Calculated properties

With PBE, we obtain for Mn in Fm3̄m (remark: doubtful) a V/N of 10.8 Å^3/atom. Experiment gives Mn (I-43m) a volume of 12.20 Å³/atom (diffraction). Calculations on ZnMgO₂ in R3̄m (-1% uniaxial strain parallel to [0001]) with CHGNet 0.3.0 (machine-learned potential) yield a V/N of 9.8 Å^3/atom. Calculations on GaCu₃Ni₃Ta in Pmmm (-2.4% uniaxial strain parallel to [100]) with PBEsol yield a V/N of 12.0 Å^3/atom. With PBE, we obtain for GaIn₄Sb₅ in R3m a V/N of 35.2 Å^3/atom. With PBE, we obtain for Ta₃Si₅ in Pmmm a V/N of 15.5 Å^3/atom. With PBEsol, we obtain for GeSi₂C₂Sn in Cm (+1% uniaxial strain parallel to [010]) a V/N of 15.2 Å^3/atom. Calculations on M'-TaLuO₄ in P2/c (+1% equibiaxial strain in (001)) with PET-OMat-S (machine-learned potential) (remark: doubtful: this method may have relaxed the cell to another structure than the given one) yield a V/N of 12.7 Å^3/atom. Measurements on unstrained TaLuO4 (P2/c) find a volume of 11.92 Å³/atom (diffraction). With rev-vdW-DF2, we obtain for CdPb5S6 in Cmm2 a V/N of 26.2 Å^3/atom. With PET-OMat-S+D3(BJ) (machine-learned potential), we obtain for Mo₃WS₈ in Imm2 (-0.5% equibiaxial strain in (010)) a V/N of 17.4 Å^3/atom. With rev-vdW-DF2, we obtain for MgPbO2 in P4mm a V/N of 18.0 Å^3/atom. With PBE, we obtain for Al₂YScO₆ in R32 a V/N of 10.0 Å^3/atom. With PET-OMat-S (machine-learned potential), we obtain for Pt₂GeSi in P2₁/m (+1.5% equibiaxial strain in (010)) a V/N of 16.3 Å^3/atom. With PBE, we obtain for AlGaAs₂ in P3m1 (+3.6% equibiaxial strain in (0001)) a V/N of 25.0 Å^3/atom. Calculations on MnTe in P6₃/mmc (+1.5% equibiaxial strain in (112̄0)) with MACE-MPA-0 (machine-learned potential) yield a V/N of 24.3 Å^3/atom. In experiments on unstrained MnTe (Fm-3m), the volume is 26.73 Å³/atom (diffraction). With LDA, we obtain for SnInAgCu in P3m1 (+3% equibiaxial strain in (101̄0)) a V/N of 20.7 Å^3/atom. Calculations on Al₂YLaO₆ in I4̄2m with PBEsol yield a V/N of 10.4 Å^3/atom.